Task: estimate the PBEsol result for InAl2P2As in P3m1.
Answer: cell length a 4.013 angstrom, c lattice constant 9.832 angstrom, density 3.701 g cm⁻³, average nearest-neighbor distance 2.419 angstrom and separation of the closest pair of atoms 2.355 angstrom

Task: estimate the PBE result for GaAlAsSb in R3m (ε_biaxial = +2%, strain plane (0001) in the ordered-cell basis).
Answer: cell length a 4.307 angstrom and c lattice constant 20.57 angstrom

Task: estimate the r²SCAN result for cobalt at the copper position in delafossite CuInO2 in R-3m (sublattice concentration 1/7).
Answer: cell length a 3.315 angstrom, c lattice constant 17.38 angstrom, average distance from the dopant site to its 2 nearest neighbors 1.819 angstrom and lattice volume change on a per-atom basis 0.201 %

Q: What does PBEsol give for InGa2As3 in I-4m2?
A: The cell length a is 4.094 angstrom and the c lattice constant is 17.53 angstrom.

Task: estimate the PBEsol result for a (110) film of ZnSnSb2 (about 9 Å thick).
Answer: cell length a 7.714 angstrom, lattice parameter b 7.714 angstrom, average nearest-neighbor distance 2.669 angstrom and vertical distance between the top and bottom atoms 7.276 angstrom

Task: estimate the PBEsol result for chlorine at the selenium position (site 2 of 2) in Cd3S2Se in P3m1 (25% Cl substitution).
Answer: cell length a 4.184 angstrom, c lattice constant 20.73 angstrom, average distance from the dopant site to its 4 nearest neighbors 2.754 angstrom and lattice volume change on a per-atom basis 1.089 %

Task: estimate the r²SCAN result for lead at the gallium position (site 2 of 2) in ordered Ga0.4Al0.6As in Cm (sublattice concentration 1/6).
Answer: cell length a 7.019 angstrom, lattice parameter b 4.050 angstrom, c lattice constant 16.69 angstrom, average distance from the dopant site to its 4 nearest neighbors 2.760 angstrom and lattice volume change on a per-atom basis 2.938 %

Task: estimate the PBEsol result for ordered Zr0.5Ti0.5Si2 in F222.
Answer: cell length a 4.923 angstrom, lattice parameter b 8.420 angstrom, c lattice constant 8.727 angstrom, density 4.616 g cm⁻³, average nearest-neighbor distance 2.587 angstrom and separation of the closest pair of atoms 2.571 angstrom

Task: estimate the rev-vdW-DF2 result for GeBiInTe4 in R3m.
Answer: cell length a 4.296 angstrom, c lattice constant 41.22 angstrom, density 6.856 g cm⁻³, average nearest-neighbor distance 2.973 angstrom and mean interlayer distance 13.74 angstrom

Task: estimate the PBE+D3(BJ) result for antimony at the tin position in SnMoS2Se2 in P3m1 (sublattice concentration 1/4).
Answer: cell length a 3.381 angstrom, c lattice constant 12.84 angstrom, average distance from the dopant site to its 6 nearest neighbors 2.770 angstrom and lattice volume change on a per-atom basis 2.117 %

Task: estimate the r2SCAN+rVV10 result for bismuth at the niobium position in NbWSe4 in P-3m1 (25% Bi substitution).
Answer: cell length a 3.401 angstrom, c lattice constant 26.42 angstrom, average distance from the dopant site to its 6 nearest neighbors 2.887 angstrom and lattice volume change on a per-atom basis 2.512 %

Q: What does PBE give for gallium at the gold position in Mg3Au in P63/mmc (sublattice concentration 1/8)?
A: The cell length a is 4.714 angstrom, the c lattice constant is 8.527 angstrom, the average distance from the dopant site to its 11 nearest neighbors is 2.976 angstrom and the lattice volume change on a per-atom basis is 0.312 %.

Q: What does PBE+D3(BJ) give for HfSSe in P3m1 (under +1% of biaxial strain in the (0001) plane)?
A: The cell length a is 3.692 angstrom and the c lattice constant is 5.901 angstrom.

Q: What does PBE give for As substituting for S in Cd2SSe in R-3m (25% As)?
A: The cell length a is 3.964 angstrom, the c lattice constant is 39.70 angstrom, the average distance from the dopant site to its 6 nearest neighbors is 2.886 angstrom and the lattice volume change on a per-atom basis is 1.339 %.

Task: estimate the PBEsol result for CsGeBrI2 in Pmm2.
Answer: cell length a 5.815 angstrom, lattice parameter b 8.074 angstrom and c lattice constant 8.187 angstrom

Task: estimate the PBE result for a substitutional iodine impurity in S in P3221 (sublattice concentration 1/27).
Answer: cell length a 5.254 angstrom, c lattice constant 4.421 angstrom, average distance from the dopant site to its 2 nearest neighbors 2.739 angstrom and lattice volume change on a per-atom basis 3.361 %

Q: What does r²SCAN give for selenium at the sulfur position in TaSnS2 in P63/mmc (sublattice concentration 1/16)?
A: The cell length a is 3.335 angstrom, the c lattice constant is 17.63 angstrom, the average distance from the dopant site to its 3 nearest neighbors is 2.579 angstrom and the lattice volume change on a per-atom basis is 0.769 %.

In experiments on K (cubic, Im-3m), the density is 0.86 g/cm³ (293 K).
Task: estimate the PBE result for dhcp K in P63/mmc.
Answer: cell length a 4.657 angstrom, c lattice constant 15.35 angstrom, density 0.901 g cm⁻³, average nearest-neighbor distance 4.657 angstrom and separation of the closest pair of atoms 4.657 angstrom

Experimentally, Ca3BN3 (P4/mmm) has a = 3.549, c = 8.214 Å (diffraction).
Q: What does PBE give for Ca3BN3 in P4/mmm?
A: The cell length a is 3.571 angstrom, the c lattice constant is 8.170 angstrom, the density is 2.759 g cm⁻³, the average nearest-neighbor distance is 1.910 angstrom and the mean shortest distance from Ca to any other atom is 2.349 angstrom.

Q: What does PBE give for Ge substituting for P (next to 1 Al and 3 In) in In3AlP2As2 in R3m (12.5% Ge)?
A: The cell length a is 4.213 angstrom, the c lattice constant is 41.61 angstrom, the average distance from the dopant site to its 4 nearest neighbors is 2.579 angstrom and the lattice volume change on a per-atom basis is 0.895 %.

Q: What does PBEsol give for LaBiAl2O6 in R32?
A: The cell length a is 5.356 angstrom and the c lattice constant is 12.99 angstrom.

Task: estimate the PBEsol result for indium at the aluminum position in NiCuAl in I4mm (sublattice concentration 1/9).
Answer: cell length a 2.945 angstrom, c lattice constant 8.288 angstrom, average distance from the dopant site to its 14 nearest neighbors 2.708 angstrom and lattice volume change on a per-atom basis 2.268 %

Task: estimate the PBE+D3(BJ) result for aluminum at the tin position in HfSnS4 in C2/m (16.7% Al substitution).
Answer: cell length a 12.86 angstrom, lattice parameter b 3.612 angstrom, c lattice constant 6.337 angstrom, average distance from the dopant site to its 6 nearest neighbors 2.453 angstrom and lattice volume change on a per-atom basis -2.683 %

Q: What does PBE give for Mn3Co3Si2 in R-3m?
A: The cell length a is 3.969 angstrom and the c lattice constant is 19.82 angstrom.

As measured, CuGaS2 (I-42d) has a = 5.35 Å (chalcopyrite, 300 K).
Task: estimate the PBEsol result for chalcopyrite CuGaS2.
Answer: cell length a 5.282 angstrom and c lattice constant 10.48 angstrom

In the lab, Zr3GeO8 (I-42m) shows a = 5.005, c = 10.452 Å (diffraction).
Task: estimate the r²SCAN result for Zr3GeO8 in I-42m.
Answer: cell length a 5.019 angstrom and c lattice constant 10.49 angstrom

Q: What does r²SCAN give for HfSnGe2O8 in C2?
A: The cell length a is 6.834 angstrom, the lattice parameter b is 10.61 angstrom and the c lattice constant is 4.833 angstrom.

Task: estimate the PBE result for IrCo2 in C2/c.
Answer: cell length a 7.774 angstrom, lattice parameter b 4.518 angstrom, c lattice constant 4.914 angstrom, density 14.03 g cm⁻³, average nearest-neighbor distance 2.562 angstrom and conventional-cell β 121.8 degrees

Task: estimate the PBEsol result for GaAl3As2SbP in Pm.
Answer: cell length a 7.024 angstrom, lattice parameter b 4.060 angstrom and c lattice constant 7.031 angstrom

Task: estimate the r²SCAN result for bismuth at the silicon position (next to 3 Mo, 5 Si and 2 W) in ordered W0.5Mo0.5Si2 in P21/m (6.25% Bi substitution).
Answer: cell length a 4.584 angstrom, lattice parameter b 4.599 angstrom, c lattice constant 7.963 angstrom, average distance from the dopant site to its 10 nearest neighbors 2.757 angstrom and lattice volume change on a per-atom basis 4.347 %

Task: estimate the PBEsol result for Au substituting for Fe in FeAl2O4 in I41/amd (1 in 4).
Answer: cell length a 5.785 angstrom, c lattice constant 8.246 angstrom, average distance from the dopant site to its 4 nearest neighbors 2.146 angstrom and lattice volume change on a per-atom basis 2.796 %

Task: estimate the LDA result for CdHg2Te3 in P2.
Answer: cell length a 6.454 angstrom, lattice parameter b 6.453 angstrom and c lattice constant 10.17 angstrom